How well do first-principles methods describe C6H3N2SBr (P-1)?

### Volume
| source | value | notes |
|---|---|---|
| measured | 13.04 Å³/atom | 293 K, diffraction |
| r²SCAN+rVV10 | 12.57 Å³/atom | calculated |